Sr2CdO3 in Imm2, biaxially strained by +0.8% in the (001) plane; OFR2; volume 15.8 Å³/atom
In2Ga2AlP5 in I-4m2; optB88-vdW; volume 23.4 Å³/atom
HfMoGa in P4/nmm; DFT (PBEsol); volume 17.0 Å³/atom
AgNi2InSb in P3m1; PET-OMat-S (machine-learned potential); volume 17.5 Å³/atom
Cu2InGaTe4 in I-42m, biaxially strained by +1% in the (001) plane; PET-MAD-S 1.6 (machine-learned potential); volume 29.0 Å³/atom
B4PAs2Sb in R3m, biaxially strained by -0.5% in the (11-20) plane; r2SCANh; volume 14.0 Å³/atom
HfTi2C3 in P3m1; DFT (PBEsol); volume 12.8 Å³/atom
scandium(III) selenide in P-3m1; PET-MAD-S 1.6+D3(BJ) (machine-learned potential); volume 24.2 Å³/atom
LiHfRhPb in F-43m; SCAN; volume 16.7 Å³/atom
NiPtPd8Bi2 in C2/m, P = 3 GPa; DFT (PBEsol); volume 15.5 Å³/atom
HfTaSeTe3 in P1; r2SCAN+D3(BJ); volume 27.5 Å³/atom
Fe5Ga in Cmmm; DFT (PBEsol); volume 11.3 Å³/atom
pyrite-type PtSb2 in Pa-3; hybrid DFT (HSE06); volume 22.5 Å³/atom [measured: volume = 22.28 Å³/atom (diffraction)]
Zn4TeSe3 in P-43m; DFT (LDA); volume 23.2 Å³/atom
WVC in P-3m1; hybrid DFT (HSE06); volume 11.5 Å³/atom
PbHg2ZnTe4 in P3m1; DFT (PBEsol); volume 35.1 Å³/atom
Ca3GeO5 in P-43m; TM; volume 14.5 Å³/atom
Mg2Nb2S7 in C2/m; WC; volume 24.1 Å³/atom
AgTlGeF6 in P312; DFT (r2SCAN); volume 17.8 Å³/atom
LiHfCu4 in F-43m; BLYP; volume 14.5 Å³/atom
GaSc2In3N6 in P3m1; r2SCAN+rVV10; volume 11.6 Å³/atom
InGa2AlSb4 in I-4, uniaxial strain ∥ [110]: +1%; r2SCAN+SOC; volume 30.6 Å³/atom
BeCd4SeTe4 in R3m; r2SCAN50; volume 30.7 Å³/atom
Cs2TlCl3 in Immm, +1.5% biaxial strain in the (001) plane; DFT (PBEsol); volume 38.2 Å³/atom